When the (010) facet of orthorhombic ordered Cd0.5Zn0.5S [Pmc2_1, #26] (13.8 Å thick layer) is calculated with DFT (PBEsol), the computed lowest direct band-gap energy E_dir is 1.707 eV. When the (10-11) facet of trigonal As2 Na2 Th1 [P-3m1, #164] (6.9 Å thick layer) is calculated with hybrid DFT (HSE06), the computed lowest direct band-gap energy E_dir is 0.863 eV. We ran N12-SX on tetragonal Pb4 S1 Se4 Sn1 [I4/m, #87] and found that its computed lowest direct band-gap energy E_dir is 0.673 eV. We ran HISS on a (010) surface slab of ordered GaP0.5As0.5 (thickness ≈ 14 Å, indexed as {11-20} in the underlying hexagonal cell) and found that its computed lowest direct band-gap energy E_dir is 1.608 eV. We ran EV93 on monoclinic Ba2 H1 P1 Pd1 [P2_1/m, #11] and found that its computed lowest direct band-gap energy E_dir is 0.790 eV. We ran hybrid DFT (HSE06) on the (100) facet of orthorhombic Cd3 S2 Te3 Zn2 [Imm2, #44] (4.3 Å thick layer) and found that its computed lowest direct band-gap energy E_dir is 2.161 eV. We ran HSEsol on the (11-20) surface of La2PAs [R-3m] (8.5 Å film) and found that its computed lowest direct band-gap energy E_dir is 0.796 eV. We ran MS2 on a sheet of Ga2TeSe [P3m1] (3 layers) (remark: doubtful: the run may have ended in a false, metastable or unconverged electronic or spin state) and found that its computed lowest direct band-gap energy E_dir is 1.018 eV. Experimentally, GaTe0.5Se0.5 (alloy, monoclinic, C2/m) has a band gap of 1.8 eV (nanostructure, photoluminescence).